DFT (LDA) gives Zr$_{3}$HfSe$_{8}$ [C2/m] a cell volume per atom of 21.2 Å3/atom.
DFT-PBE predicts that Cd$_{2}$RhMn [Fm$\bar{3}$m] (pressurized to 3 GPa) has a cell volume per atom of 16.7 Å3/atom.
DFT-PBEsol gives BiTlS$_{2}$ [R$\bar{3}$m] a cell volume per atom of 26.5 Å3/atom. In experiments on it, the volume is 26.59 Å³/atom (295 K, diffraction).
DFT-PBE predicts that Ca4Cu2PbBi [R-3m] has a cell volume per atom of 26.8 Å3/atom.